Calculated properties

- PtPdSi2 [Pmn21]: GGA-PBEsol mean atomic volume 14.7 Å³/atom
- GeAsSe [Pnna, no. 52]: r2SCAN+D3(BJ) mean atomic volume 25.7 Å³/atom; vs experiment: volume 24.94 Å³/atom (diffraction)
- Al$_{2}$AsSb [P3m1, no. 156]: GGA-PBEsol mean atomic volume 26.0 Å³/atom
- TiMo$_{5}$ [P4/mmm, no. 123]: EAM (force field) mean atomic volume 15.8 Å³/atom